## Sn2Ge2PAs3 in C2
r2SCAN results
remark: without LO-TO splitting
highest Γ-point phonon frequency: 338 1/cm

## CdP2 (cadmium diphosphide) in Pna2_1, -2.4% biaxial strain parallel to (001)
r2SCAN results
calculated energy gap: 1.6 eV
observed: unstrained CdP2 (P43212): band gap = 2.02 eV (single crystal, 293 K)

## MnTe (manganese monotelluride) in Cmc2_1, under uniaxial strain of +2.4% in the [100] direction, other dimensions fixed
LDA results
net spin moment: 0.0 μB per atom

## Rb4HClBr2 in P2/m
optB88-vdW results
arithmetic mean of the Voigt and Reuss shear moduli: 7.88 GPa
isotropic Young's modulus in the Voigt–Reuss–Hill (VRH) scheme: 20.16 GPa
Voigt-Reuss-Hill Poisson ratio ν_VRH: 0.279
longitudinal wave speed cL in a polycrystal: 2.895 km s⁻¹
transverse wave speed cT in a polycrystalline solid: 1.603 km s⁻¹